DFT results

CsBSe3 [P21/c], -3% uniaxial strain along [010], other dimensions held | MACE-MPA-0+D3(BJ) (machine-learned potential) | energy relative to the unstrained cell: 2.517 meV/atom | uniaxial stress, positive in tension: -1.025 GPa
CdSnSiGeO7 [P1, no. 1], uniaxial strain ε = +2.4% along [010] | PET-OMAD-S (machine-learned potential) | volume: 12.6 Å³ per atom
TaVNb2O10 [Cm, no. 8] | GGA-PBEsol | lattice constant a: 7.620 Å | lattice constant b: 7.520 Å | lattice constant c: 6.783 Å | density: 5.194 g/cm³ | mean distance to the nearest neighbour: 1.855 Å | β of the conventional cell: 108.1 °
La2FeAlO6 [P4/mmm] | GGA-PBE | magnetic moment: 0.23 μB per atom
SnTeO4 [Cmmm, no. 65], pressurized to 5 GPa | PBE0@PBE | calculated smallest direct gap: 3.528 eV
wurtzite GaP [P63mc], +2% biaxial strain in the (10-10) plane | GW (G₀W₀@PBEsol) | calculated smallest direct gap: 2.054 eV; vs lab value: GaP (P63mc): band gap = 2.19 eV (nanostructure, film, 10 K, photoluminescence excitation)
Cs6CoZnCl10 [I-42m, no. 121] | GGA-PBE | magnetic moment: 0.17 μB per atom
CuAlCr4S8 [F-43m, no. 216] | vdW-DF-cx | magnetic moment: 0.85 μB per atom
ordered Hf0.5Zr0.5Br4 [P2, no. 3] | PBE+D3(BJ) | volume: 32.3 Å³ per atom
ordered Mg0.5Zn0.5Te0.25Se0.75 [R3m, no. 160] | GGA-PBE | volume: 27.7 Å³ per atom
ordered ZnSe0.5Te0.5 [P3m1, no. 156], [0001] axis strained by +3%, remaining dimensions unchanged | GGA-PBE (remark: without LO-TO splitting) | highest zone-center phonon: 181 cm⁻¹
BiSb3SeTe5 [Cm, no. 8], (001) biaxial strain, ε = -3% | r2SCAN+D3(BJ) | energy relative to the unstrained cell: 15.21 meV/atom | mean in-plane stress, positive in tension: -2.591 GPa